DFT results

- orthorhombic BiNbO4 (bismuth niobate) (space group No. 52): hybrid DFT (HSE06) computed least direct gap 4.42 eV [experiment: BiNbO4 (P-1): optical gap 3.36 eV (at an unstated temperature, by diffuse reflectance, on a polycrystal)]
- tetragonal MgZn15Ge16P32 (space group No. 82): DFT (r2SCAN) volume 20.0 Å³ per atom
- tetragonal intermetallic HfMnIr2 (space group No. 123): DFT (r2SCAN) energy of formation -0.84 eV per atom
- hexagonal Ta3GeC2 (space group No. 194), (20-23) surface plane: DFT (r2SCAN) surface energy 1.96 J/m²
- monoclinic Cu2HgSnSe2S2 (space group No. 5): DFT (r2SCAN) bulk modulus 65 GPa
- SrMg2Pd (space group Cmcm): r2SCAN, for its lowest face surface energy 0.61 J/m², work function 2.48 eV
- LaPdHg (space group P-62m): DFT (r2SCAN) energy of formation -0.79 eV per atom
- antiperovskite Sr3BiN: hybrid DFT (HSE06) computed least direct gap 0.94 eV, computed band gap with spin-orbit coupling 0.60 eV [experiment: band gap 0.89 eV (powder, diffuse reflectance)]
- orthorhombic strontium zinc germanide (Sr3Zn4Ge4) (space group No. 71): r2SCAN+rVV10 bulk modulus 60 GPa
- monoclinic Cs2Y2Sb2Se9 (space group No. 12): r2SCAN+rVV10 bulk modulus 28 GPa
- Sr3Al2O6 (space group R32), (11-20) surface: DFT (r2SCAN) surface energy 1.20 J/m²
- Ca6ThO8 (space group Fm-3m), (100) surface: DFT (r2SCAN) surface energy 0.63 J/m²
- tetragonal intermetallic MnCo5Ga4 (space group No. 123): DFT (r2SCAN) largest atomic moment 3.31 μB, magnetisation 0.48 T, size of the spin polarisation at Fermi level 12 %, lead of parallel spins over the best other order 6 meV per magnetic atom
- Cr3Si-type Nb3Rh: DFT (r2SCAN) computed band gap 0.00 eV [experiment: band gap 0 eV (a metal, no gap)]
- monoclinic nickel gallium sulfide (Ni2GaS3) (space group No. 9): DFT (r2SCAN) density 4.43 g/cm³, energy above competing phases 48 meV/atom, cohesive energy 4.07 eV/atom, states at Fermi level 0.09 per eV per atom
- SbSi3Te6 (space group P21/m): r2SCAN+rVV10 shear modulus 15 GPa, Young's modulus 38 GPa
- Ca3MoO6 (space group R3): r2SCAN+rVV10 bulk modulus 120 GPa
- Y2Cu2Ag (space group Cmmm), (061) surface: DFT (r2SCAN) work function 3.44 eV
- rhombohedral lead gallium iodide (PbGa2I6) (space group No. 146): hybrid DFT (HSE06) computed least direct gap 2.88 eV
- ZrPt2Cu (space group Pmmn), (001) surface: PET-MAD adsorption energy of whole H2 by a learned potential, which relaxed the structures -0.22 eV
- orthorhombic SrIn2O4 (strontium indate) (space group No. 62), (001) surface plane: r2SCAN+rVV10 surface energy 1.42 J/m²
- ScIrIn5 (space group P4/mmm), (112) surface: DFT (r2SCAN) surface energy 0.76 J/m²
- cubic cadmium zinc selenide (Cd3ZnSe4) (space group No. 215): G0W0@r2SCAN (with r2SCAN's spin-orbit coupling added) computed least direct gap by G0W0 with spin-orbit coupling 1.76 eV, computed excess of the least direct gap over the band gap by G0W0 with spin-orbit coupling 0.00 eV
- Zn3TeS2 (space group Cc), interstitial Zn: the study of a defect (r2SCAN, against HSE06's band edges) defect's formation energy in mid-gap, under the growth that favours it 2.08 eV, interstitial's formation energy in mid-gap, from its element 2.08 eV
- monoclinic calcium gold tin oxide (Ca7AuSn16O32) (space group No. 8): DFT (r2SCAN) energy of formation -1.96 eV per atom
- tetragonal perovskite TiSnO3: r2SCAN+U+rVV10 net moment 0.00 μB per atom
- tetragonal CsK3Li12Si4O16 (space group No. 87): DFT (r2SCAN) bulk modulus 69 GPa
- Nd2InTe (space group R-3m): DFT (r2SCAN) (remark: 4f moments left out) net moment 0.00 μB per atom
- AgGaTeS (space group Cc), Ni on Ga's site: r2SCAN+rVV10, against HSE06's band edges defect's acceptor level, above the valence-band top 0.52 eV, defect's deepest level, from the nearer band edge 0.52 eV
- hexagonal intermetallic SrPd2Zn3 (space group No. 191), (10-10) surface plane: DFT (r2SCAN) surface energy 1.00 J/m²
- orthorhombic SiB3 (silicon triboride) (space group No. 74), O at an interstitial site: the study of a defect (r2SCAN, against HSE06's band edges) defect's formation energy in mid-gap, under the growth that favours it 1.23 eV, interstitial's formation energy in mid-gap, from its element -3.70 eV
- orthorhombic intermetallic HoNi2Al5 (space group No. 71): DFT (r2SCAN) energy of formation -0.60 eV per atom